Computed values

According to Boltzmann equation in r2SCAN, α-NaVO3 (space group C2/c) has a wave-like tunneling fraction of the lattice thermal conductivity at 300 K from the Boltzmann transport equation with r2SCAN of 33.05 %, a lattice thermal conductivity anisotropy ratio κ_max/κ_min at 300 K (BTE, r2SCAN) of 2.71, a 300 K lattice thermal conductivity (LTC) in the lowest-κ direction from r2SCAN Boltzmann transport calculations of 0.98 W/(m·K), a mean relative phonon linewidth at 300 K (BTE, r2SCAN) of 7.73 % and an orientationally averaged κ_lat at 300 K from r2SCAN of 1.55 W/(m·K).

According to Boltzmann equation in r2SCAN, magnesium zirconium trioxide (space group R3c) has a wave-like tunneling fraction of the lattice thermal conductivity at 300 K from the Boltzmann transport equation with r2SCAN of 4.00 %, a lattice thermal conductivity anisotropy ratio κ_max/κ_min at 300 K (BTE, r2SCAN) of 1.10, a 300 K lattice thermal conductivity (LTC) in the lowest-κ direction from r2SCAN Boltzmann transport calculations of 10.27 W/(m·K), a mean relative phonon linewidth at 300 K (BTE, r2SCAN) of 1.50 % and a direction-averaged lattice contribution to the thermal conductivity at 300 K from Boltzmann transport theory at the r2SCAN level of 10.60 W/(m·K).

According to Boltzmann equation in r2SCAN, lanthanum monosilicate (space group P2_1/c) has a wave-like tunneling fraction of the lattice thermal conductivity at 300 K from the Boltzmann transport equation with r2SCAN of 15.45 %, a lattice thermal conductivity anisotropy ratio κ_max/κ_min at 300 K (BTE, r2SCAN) of 1.37, a 300 K lattice thermal conductivity (LTC) in the lowest-κ direction from r2SCAN Boltzmann transport calculations of 2.65 W/(m·K), a mean relative phonon linewidth at 300 K (BTE, r2SCAN) of 2.59 % and an orientationally averaged κ_lat at 300 K from r2SCAN of 3.09 W/(m·K).

According to Boltzmann equation in r2SCAN, AgIn2AsTe2 (space group I-4m2) has a wave-like tunneling fraction of the lattice thermal conductivity at 300 K from the Boltzmann transport equation with r2SCAN of 2.90 % and a mean relative phonon linewidth at 300 K (BTE, r2SCAN) of 3.19 %.

At the Boltzmann equation in r2SCAN level, SrIn2O4 (space group Pnma) shows a wave-like tunneling fraction of the lattice thermal conductivity at 300 K from the Boltzmann transport equation with r2SCAN of 6.05 %, a κph anisotropy (most conductive over least conductive direction) at T = 300 K in r2SCAN of 2.02, a lattice thermal conductivity along the least conductive direction at 300 K (r2SCAN) of 5.20 W/(m·K), an average frequency-normalised phonon broadening at 300 K at the r2SCAN level of 2.1 % and a direction-averaged lattice contribution to the thermal conductivity at 300 K from Boltzmann transport theory at the r2SCAN level of 7.11 W/(m·K).

At the Boltzmann equation in r2SCAN+rVV10 level, AgAlP2Se6 (space group C2) shows a wave-like tunneling fraction of the lattice thermal conductivity at 300 K from the Boltzmann transport equation with r2SCAN of 19.36 %, a lattice thermal conductivity anisotropy ratio κ_max/κ_min at 300 K (BTE, r2SCAN) of 2.54, a vdW-corrected r2SCAN phonon thermal conductivity κph in the direction of poorest heat conduction at 300 K of 0.418 W/(m·K), a mean fractional phonon linewidth ⟨Γ/ω⟩ at T = 300 K from vdW-corrected r²SCAN of 6.4 % and a direction-averaged lattice contribution to the thermal conductivity at 300 K from Boltzmann transport theory at the r2SCAN level of 0.82 W/(m·K).

According to Boltzmann equation in r2SCAN, TlLaSe2 (space group R-3m) has a wave-like tunneling fraction of the lattice thermal conductivity at 300 K from the Boltzmann transport equation with r2SCAN of 6.44 %, a lattice thermal conductivity anisotropy ratio κ_max/κ_min at 300 K (BTE, r2SCAN) of 1.63, a 300 K lattice thermal conductivity (LTC) in the lowest-κ direction from r2SCAN Boltzmann transport calculations of 0.77 W/(m·K), an average frequency-normalised phonon broadening at 300 K at the r2SCAN level of 3.7 % and an orientationally averaged κ_lat at 300 K from r2SCAN of 1.09 W/(m·K).

At the Boltzmann equation in r2SCAN level, CdGe2O5 (space group P-1) shows a wave-like tunneling fraction of the lattice thermal conductivity at 300 K from the Boltzmann transport equation with r2SCAN of 12.16 %, a κph anisotropy (most conductive over least conductive direction) at T = 300 K in r2SCAN of 1.5, a lattice thermal conductivity along the least conductive direction at 300 K (r2SCAN) of 3.24 W/(m·K), an average frequency-normalised phonon broadening at 300 K at the r2SCAN level of 2.4 % and a direction-averaged lattice contribution to the thermal conductivity at 300 K from Boltzmann transport theory at the r2SCAN level of 3.97 W/(m·K).

According to Boltzmann equation in r2SCAN, Ba2VN3 (space group Cmce) has a wave-like tunneling fraction of the lattice thermal conductivity at 300 K from the Boltzmann transport equation with r2SCAN of 13.49 %, a lattice thermal conductivity anisotropy ratio κ_max/κ_min at 300 K (BTE, r2SCAN) of 2.12, a 300 K lattice thermal conductivity (LTC) in the lowest-κ direction from r2SCAN Boltzmann transport calculations of 1.39 W/(m·K), a mean relative phonon linewidth at 300 K (BTE, r2SCAN) of 2.98 % and an orientationally averaged κ_lat at 300 K from r2SCAN of 2.05 W/(m·K).

At the Boltzmann equation in r2SCAN level, Rb2SiAs2 (space group Ibam) shows a wave-like tunneling fraction of the lattice thermal conductivity at 300 K from the Boltzmann transport equation with r2SCAN of 8.01 %, a lattice thermal conductivity anisotropy ratio κ_max/κ_min at 300 K (BTE, r2SCAN) of 3.70, a 300 K lattice thermal conductivity (LTC) in the lowest-κ direction from r2SCAN Boltzmann transport calculations of 0.67 W/(m·K), a mean relative phonon linewidth at 300 K (BTE, r2SCAN) of 2.75 % and an orientationally averaged κ_lat at 300 K from r2SCAN of 1.3 W/(m·K).

At the Boltzmann equation in r2SCAN level, CuZn2GaS4 (space group I-42m) shows a wave-like tunneling fraction of the lattice thermal conductivity at 300 K from the Boltzmann transport equation with r2SCAN of 2.00 %, a lattice thermal conductivity anisotropy ratio κ_max/κ_min at 300 K (BTE, r2SCAN) of 1.04, a lattice thermal conductivity along the least conductive direction at 300 K (r2SCAN) of 16.0 W/(m·K), a mean relative phonon linewidth at 300 K (BTE, r2SCAN) of 2.30 % and a direction-averaged lattice contribution to the thermal conductivity at 300 K from Boltzmann transport theory at the r2SCAN level of 16.14 W/(m·K).

According to Boltzmann equation in r2SCAN, β-sodium metagallate has a wave-like tunneling fraction of the lattice thermal conductivity at 300 K from the Boltzmann transport equation with r2SCAN of 4.40 %, a lattice thermal conductivity anisotropy ratio κ_max/κ_min at 300 K (BTE, r2SCAN) of 1.32, a 300 K lattice thermal conductivity (LTC) in the lowest-κ direction from r2SCAN Boltzmann transport calculations of 7.99 W/(m·K), a mean relative phonon linewidth at 300 K (BTE, r2SCAN) of 1.77 % and an orientationally averaged κ_lat at 300 K from r2SCAN of 9.44 W/(m·K).

At the Boltzmann equation in r2SCAN level, ZrSnO4 (space group Cmmm) shows a wave-like tunneling fraction of the lattice thermal conductivity at 300 K from the Boltzmann transport equation with r2SCAN of 1.23 %, a lattice thermal conductivity anisotropy ratio κ_max/κ_min at 300 K (BTE, r2SCAN) of 1.62, a 300 K lattice thermal conductivity (LTC) in the lowest-κ direction from r2SCAN Boltzmann transport calculations of 24.23 W/(m·K), a mean relative phonon linewidth at 300 K (BTE, r2SCAN) of 1.28 % and a direction-averaged lattice contribution to the thermal conductivity at 300 K from Boltzmann transport theory at the r2SCAN level of 29.77 W/(m·K).

According to Boltzmann equation in r2SCAN+D4, α-germanium(II) sulfide has a wave-like tunneling fraction of the lattice thermal conductivity at 300 K from the Boltzmann transport equation with r2SCAN of 2.00 %, a direction-averaged lattice contribution to the thermal conductivity at 300 K from Boltzmann transport theory at the r2SCAN level of 5.64 W/(m·K), a mean fractional phonon linewidth ⟨Γ/ω⟩ at T = 300 K from vdW-corrected r²SCAN of 1.2 %, a 300 K lattice thermal conductivity (LTC) in the lowest-κ direction from r2SCAN Boltzmann transport calculations of 1.83 W/(m·K) and a ratio of the largest to the smallest principal lattice thermal conductivity at 300 K in r2SCAN with van der Waals interactions of 5.9. Experimentally, GeS (Pnma) has a thermal conductivity of 2 W/(m K) (single crystal, 298 K, approximate).

At the Boltzmann equation in r2SCAN level, SrIn2N2 (space group R-3m) shows a wave-like tunneling fraction of the lattice thermal conductivity at 300 K from the Boltzmann transport equation with r2SCAN of 1.02 %, a lattice thermal conductivity anisotropy ratio κ_max/κ_min at 300 K (BTE, r2SCAN) of 1.31, a 300 K lattice thermal conductivity (LTC) in the lowest-κ direction from r2SCAN Boltzmann transport calculations of 12.77 W/(m·K), a mean relative phonon linewidth at 300 K (BTE, r2SCAN) of 1.75 % and a direction-averaged lattice contribution to the thermal conductivity at 300 K from Boltzmann transport theory at the r2SCAN level of 15.41 W/(m·K).

At the Boltzmann equation in r2SCAN+rVV10 level, wurtzite LaN (space group P63mc) shows a wave-like tunneling fraction of the lattice thermal conductivity at 300 K from the Boltzmann transport equation with r2SCAN of 0.35 %, a lattice thermal conductivity anisotropy ratio κ_max/κ_min at 300 K (BTE, r2SCAN) of 1.46, a 300 K lattice thermal conductivity (LTC) in the lowest-κ direction from r2SCAN Boltzmann transport calculations of 22.82 W/(m·K), a mean relative phonon linewidth at 300 K (BTE, r2SCAN) of 1.56 % and a direction-averaged lattice contribution to the thermal conductivity at 300 K from Boltzmann transport theory at the r2SCAN level of 26.29 W/(m·K).

According to Boltzmann equation in r2SCAN+rVV10, ordered Mg0.5Zn0.5Te0.5Se0.5 (space group R3m) has a wave-like tunneling fraction of the lattice thermal conductivity at 300 K from the Boltzmann transport equation with r2SCAN of 0.00 %, a lattice thermal conductivity anisotropy ratio κ_max/κ_min at 300 K (BTE, r2SCAN) of 1.37, a 300 K lattice thermal conductivity (LTC) in the lowest-κ direction from r2SCAN Boltzmann transport calculations of 11.01 W/(m·K), a mean relative phonon linewidth at 300 K (BTE, r2SCAN) of 0.90 % and a direction-averaged lattice thermal conductivity κL at 300 K from dispersion-corrected r2SCAN of 13.7 W/(m·K).

According to Boltzmann equation in r2SCAN+rVV10, NaCl-type strontium monoselenide has a wave-like tunneling fraction of the lattice thermal conductivity at 300 K from the Boltzmann transport equation with r2SCAN of 0.48 %, a lattice thermal conductivity anisotropy ratio κ_max/κ_min at 300 K (BTE, r2SCAN) of 1.00, a 300 K lattice thermal conductivity (LTC) in the lowest-κ direction from r2SCAN Boltzmann transport calculations of 17.67 W/(m·K), a mean relative phonon linewidth at 300 K (BTE, r2SCAN) of 0.66 % and a direction-averaged lattice contribution to the thermal conductivity at 300 K from Boltzmann transport theory at the r2SCAN level of 17.67 W/(m·K).

According to Boltzmann equation in r2SCAN+rVV10, tetraindium triselenide (space group Pnnm) has a wave-like tunneling fraction of the lattice thermal conductivity at 300 K from the Boltzmann transport equation with r2SCAN of 16.13 %, a lattice thermal conductivity anisotropy ratio κ_max/κ_min at 300 K (BTE, r2SCAN) of 2.13, a 300 K lattice thermal conductivity (LTC) in the lowest-κ direction from r2SCAN Boltzmann transport calculations of 0.56 W/(m·K), a mean relative phonon linewidth at 300 K (BTE, r2SCAN) of 3.63 % and a direction-averaged lattice contribution to the thermal conductivity at 300 K from Boltzmann transport theory at the r2SCAN level of 0.81 W/(m·K). Experiment gives In4Se3 (Pnnm) a thermal conductivity of 1 W/(m K) (polycrystal, 298 K, spark plasma sintered, micron-sized grains).

According to Boltzmann equation in r2SCAN+rVV10, Ba3(BO3)P (space group P6_3/mmc) has a wave-like tunneling fraction of the lattice thermal conductivity at 300 K from the Boltzmann transport equation with r2SCAN of 7.26 %, a lattice thermal conductivity anisotropy ratio κ_max/κ_min at 300 K (BTE, r2SCAN) of 1.26, a 300 K lattice thermal conductivity (LTC) in the lowest-κ direction from r2SCAN Boltzmann transport calculations of 1.71 W/(m·K), a mean relative phonon linewidth at 300 K (BTE, r2SCAN) of 3.49 % and a direction-averaged lattice thermal conductivity κL at 300 K from dispersion-corrected r2SCAN of 2 W/(m·K).

According to Boltzmann equation in r2SCAN+rVV10, Cu2CdSnSe3S (space group Cm) has a wave-like tunneling fraction of the lattice thermal conductivity at 300 K from the Boltzmann transport equation with r2SCAN of 2.10 % and a mean fractional phonon linewidth ⟨Γ/ω⟩ at T = 300 K from vdW-corrected r²SCAN of 4.1 %.

At the Boltzmann equation in r2SCAN level, Cu2CdSn3S8 (space group R-3m) shows a wave-like tunneling fraction of the lattice thermal conductivity at 300 K from the Boltzmann transport equation with r2SCAN of 4.90 %, a κph anisotropy (most conductive over least conductive direction) at T = 300 K in r2SCAN of 3.34, a lattice thermal conductivity along the least conductive direction at 300 K (r2SCAN) of 1.51 W/(m·K), an average frequency-normalised phonon broadening at 300 K at the r2SCAN level of 2.7 % and a direction-averaged lattice contribution to the thermal conductivity at 300 K from Boltzmann transport theory at the r2SCAN level of 3.87 W/(m·K).

According to Boltzmann equation in r2SCAN, TiGeO4 (space group Cmmm) has a wave-like tunneling fraction of the lattice thermal conductivity at 300 K from the Boltzmann transport equation with r2SCAN of 2.54 %, a κph anisotropy (most conductive over least conductive direction) at T = 300 K in r2SCAN of 2.14, a lattice thermal conductivity along the least conductive direction at 300 K (r2SCAN) of 12.87 W/(m·K), an average frequency-normalised phonon broadening at 300 K at the r2SCAN level of 2.3 % and a direction-averaged lattice contribution to the thermal conductivity at 300 K from Boltzmann transport theory at the r2SCAN level of 19.00 W/(m·K).

According to Boltzmann equation in r2SCAN, Cu3PSe2S2 (space group Pmn2_1) has a wave-like tunneling fraction of the lattice thermal conductivity at 300 K from the Boltzmann transport equation with r2SCAN of 5.07 %, a lattice thermal conductivity anisotropy ratio κ_max/κ_min at 300 K (BTE, r2SCAN) of 1.37, a 300 K lattice thermal conductivity (LTC) in the lowest-κ direction from r2SCAN Boltzmann transport calculations of 2.20 W/(m·K), a mean relative phonon linewidth at 300 K (BTE, r2SCAN) of 3.55 % and an orientationally averaged κ_lat at 300 K from r2SCAN of 2.61 W/(m·K).

At the Boltzmann equation in r2SCAN level, CsPN2 (space group C2/c) shows a wave-like tunneling fraction of the lattice thermal conductivity at 300 K from the Boltzmann transport equation with r2SCAN of 1.21 %, a lattice thermal conductivity anisotropy ratio κ_max/κ_min at 300 K (BTE, r2SCAN) of 57.05, a 300 K lattice thermal conductivity (LTC) in the lowest-κ direction from r2SCAN Boltzmann transport calculations of 0.84 W/(m·K), a mean relative phonon linewidth at 300 K (BTE, r2SCAN) of 3.23 % and a direction-averaged lattice contribution to the thermal conductivity at 300 K from Boltzmann transport theory at the r2SCAN level of 16.54 W/(m·K).

At the Boltzmann equation in r2SCAN level, Sr3SiO (space group Pnma) shows a wave-like tunneling fraction of the lattice thermal conductivity at 300 K from the Boltzmann transport equation with r2SCAN of 12.62 %, a lattice thermal conductivity anisotropy ratio κ_max/κ_min at 300 K (BTE, r2SCAN) of 1.06, a 300 K lattice thermal conductivity (LTC) in the lowest-κ direction from r2SCAN Boltzmann transport calculations of 2.59 W/(m·K), a mean relative phonon linewidth at 300 K (BTE, r2SCAN) of 2.93 % and an orientationally averaged κ_lat at 300 K from r2SCAN of 2.67 W/(m·K).

According to Boltzmann equation in r2SCAN+rVV10, Nb2Te9 (space group P-1) has a wave-like tunneling fraction of the lattice thermal conductivity at 300 K from the Boltzmann transport equation with r2SCAN of 9.41 %, a lattice thermal conductivity anisotropy ratio κ_max/κ_min at 300 K (BTE, r2SCAN) of 5.95, a 300 K lattice thermal conductivity (LTC) in the lowest-κ direction from r2SCAN Boltzmann transport calculations of 0.27 W/(m·K), a mean relative phonon linewidth at 300 K (BTE, r2SCAN) of 1.93 % and a direction-averaged lattice contribution to the thermal conductivity at 300 K from Boltzmann transport theory at the r2SCAN level of 0.77 W/(m·K).

According to Boltzmann equation in r2SCAN, Ba3GaN3 (space group P63/m) has a wave-like tunneling fraction of the lattice thermal conductivity at 300 K from the Boltzmann transport equation with r2SCAN of 9.58 %, a lattice thermal conductivity anisotropy ratio κ_max/κ_min at 300 K (BTE, r2SCAN) of 1.79, a 300 K lattice thermal conductivity (LTC) in the lowest-κ direction from r2SCAN Boltzmann transport calculations of 1.86 W/(m·K), a mean relative phonon linewidth at 300 K (BTE, r2SCAN) of 3.20 % and a direction-averaged lattice contribution to the thermal conductivity at 300 K from Boltzmann transport theory at the r2SCAN level of 2.35 W/(m·K).

According to Boltzmann equation in r2SCAN, holmium ferrite perovskite has a wave-like tunneling fraction of the lattice thermal conductivity at 300 K from the Boltzmann transport equation with r2SCAN of 10.51 % and a mean relative phonon linewidth at 300 K (BTE, r2SCAN) of 2.81 %.

According to Boltzmann equation in r2SCAN+rVV10, beta-gallium monosulfide (space group P6_3/mmc) has a wave-like tunneling fraction of the lattice thermal conductivity at 300 K from the Boltzmann transport equation with r2SCAN of 0.16 %, a lattice thermal conductivity anisotropy ratio κ_max/κ_min at 300 K (BTE, r2SCAN) of 13.47, a 300 K lattice thermal conductivity (LTC) in the lowest-κ direction from r2SCAN Boltzmann transport calculations of 3.04 W/(m·K), a mean relative phonon linewidth at 300 K (BTE, r2SCAN) of 0.47 % and a direction-averaged lattice contribution to the thermal conductivity at 300 K from Boltzmann transport theory at the r2SCAN level of 28.27 W/(m·K). Experiment gives GaS (P63/mmc) a thermal conductivity of 10 W/(m K) (single crystal, in the basal plane, 295 K, steady-state heat flow).

According to Boltzmann equation in r2SCAN, NaSm3Ti2Sb2O14 (space group P2/c) has a wave-like tunneling fraction of the lattice thermal conductivity at 300 K from the Boltzmann transport equation with r2SCAN of 40.24 % and a mean relative phonon linewidth at 300 K (BTE, r2SCAN) of 3.97 %.

According to Boltzmann equation in r2SCAN, HfSnO4 (space group Cmmm) has a wave-like tunneling fraction of the lattice thermal conductivity at 300 K from the Boltzmann transport equation with r2SCAN of 1.01 %, a lattice thermal conductivity anisotropy ratio κ_max/κ_min at 300 K (BTE, r2SCAN) of 1.84, a 300 K lattice thermal conductivity (LTC) in the lowest-κ direction from r2SCAN Boltzmann transport calculations of 25.40 W/(m·K), a mean relative phonon linewidth at 300 K (BTE, r2SCAN) of 1.04 % and a direction-averaged lattice contribution to the thermal conductivity at 300 K from Boltzmann transport theory at the r2SCAN level of 33.10 W/(m·K).